Task: estimate the HISS result for a 2D form of UO2F2 (space group R-3m, rhombohedral) (2-layer-thick film).
Answer: electron effective mass 4.88 m_e

Q: What does PBEsol give for PrPdGa (space group Pnma, orthorhombic)?
A: The mean atomic volume is 19.8 Å³ per atom.

Q: What does r2SCAN give for a neutral N-on-As antisite defect (NAs) (site 2 of 2) in GaAl2N2As (space group P3m1, trigonal) (48-site supercell, all Δμ = 0 relative to the elemental phases)?
A: The ΔE_f is -1.88 eV.

Task: estimate the RS-DDH result for Cd on the Al site (CdAl) in Ga2AlN3 (space group Cc, monoclinic) (1 out of 6).
Answer: theoretical largest E_g near the Fermi energy 2.670 eV, theoretical energy separation between the highest filled and lowest empty states 0.000 eV, cell spin magnetic moment 1 μB and largest on-site spin moment 0.206 μB
Experimentally, Ga2AlN3 (alloy, P63mc) has a band gap of 4.09 eV (film, photoluminescence peak).